Simulation summary

rMS-RPBEl gives a neutral gallium vacancy defect (site 2 of 7) in Ga7P4AsSb2 in Cm, #8 (28-atom cell, from the pure elements) (remark: doubtful: it includes the strain energy of another functional's geometry) a ΔE_f of 3.49 eV.
HSEsol predicts that a (110)-oriented surface of MnFe2CoNi2 intermetallic in P4mm, #99 (3.5 Å film) has a work function φ of 4.20 eV.
PET-MAD-S 1.6 (machine-learned potential) gives a (100)-oriented surface of Nb6PtGa intermetallic in I4/mmm, #139 (4.8 Å film) an E_surf of 2.15 J m-2.
HSEsol gives a (101)-oriented surface of lanthanum vanadium nitride (La3V2N6) in I4/mmm, #139 (11.4 Å film) a computed energy band gap of 0.00 eV.
DFT (r2SCAN) gives lead replacing arsenic in B2 UAs (1 in 16) (remark: doubtful: it includes the strain energy of another functional's geometry) a substitution energy of 2.75 eV.
DFT (LDA) gives a (110)-oriented B1 PbTe surface (11.4 Å film) (remark: doubtful: it includes the strain energy of another functional's geometry) an E_surf of 0.50 J m-2.
r2SCAN+SOC gives Sc4ZrZn intermetallic in P4/mmm, #123 an electronic density of states near the Fermi level (within about 0.4 eV) of 1.191 states/eV per atom.
DFT (PBEsol) predicts that HgTl in Pm-3m has a volume per atom of 26.3 A^3/atom. Experimentally, it has a volume of 25.64 Å³/atom (diffraction).
DFT (PBEsol) gives ordered Ba0.5Ca0.5As in P-6m2, #187 a computed energy band gap of 0.00 eV.
vdW-DF2 gives Y2RhGa3 intermetallic in P63/mmc, #194 an electronic density of states near the Fermi level (within about 0.4 eV) of 0.648 states/eV per atom.
MGGAC predicts that the (100) surface of YZrAs in I4/mmm (8.1 Å film) has a computed energy band gap of 0.00 eV.
DFT (r2SCAN) gives iron replacing vanadium in zirconium titanium vanadium carbide (ZrTi3V2C6) in C2/m, #12 (1 in 6) (remark: doubtful) a net spin magnetization integrated over the cell of 1.852 μ_B.
rev-vdW-DF2 predicts that the (10-10) surface of NiAs-type CoS in P63/mmc (5.7 Å film) has a work function φ of 5.33 eV. Experimentally, CoS (P63/mmc) has a work function of 4.21 eV (powder, UPS).
r2SCAN+SOC gives niobium replacing molybdenum in Zr2MoRh intermetallic in P4/mmm, #123 (1 in 8) an electronic density of states near the Fermi level (within about 0.4 eV) of 0.782 states/eV per atom.
r2SCAN+SOC gives zirconium titanium germanide (ZrTiGe) in I4/mmm, #139 an electronic density of states near the Fermi level (within about 0.4 eV) of 0.930 states/eV per atom.
DFT (r2SCAN) predicts that a (001)-oriented surface of yttrium indium nitride (Y2InN) in Cmcm, #63 (7.2 Å film) has a mean nearest-neighbour (NN) spacing of 2.543 Å, a film thickness measured between the outermost atomic centers of 5.160 Å and a shortest interatomic distance of 2.359 Å.
PET-OMAD-S (machine-learned potential) predicts that CaPtAuAl2 intermetallic in P4/nmm, #129 has a volume per atom of 19.2 A^3/atom.
HISS gives a free-standing 2D crystal of AcSbOSe2 in P4/nmm, #129 (1 layer) a conduction band minimum below the vacuum level of 4.92 eV.
HLE17 predicts that YPt6Ga intermetallic in P4/mmm, #123 has an electronic density of states near the Fermi level (within about 0.4 eV) of 0.560 states/eV per atom.
MACE-MPA-0 (machine-learned potential) predicts that the (11-20) surface of Mg4Ag3Sn in R-3m (4.7 Å film) has an E_surf of 0.64 J m-2.
DFT (PBEsol) gives a (10-10)-oriented surface of titanium platinum telluride (Ti6PtTe2) in P-62m, #189 (18.7 Å film) an E_surf of 1.46 J m-2.
DFT (r2SCAN) predicts that Fe substituting for V in UV2O6 in P-31m (1 in 6) (remark: doubtful) has an electronic density of states near the Fermi level (within about 0.4 eV) of 0.376 states/eV per atom and an electron spin polarization in an energy window around E_F of 91.67 %.
hybrid DFT (HSE06) predicts that a (100)-oriented surface of beryllium zinc telluride (BeZn3Te4) in I-42m, #121 (14.9 Å film) has a computed smallest direct gap of 1.803 eV.
DFT (PBEsol) predicts that a (100)-oriented surface of scandium gold oxide (Sc3AuO6) in P-1, #2 (12.7 Å film) has an E_surf of 1.38 J m-2.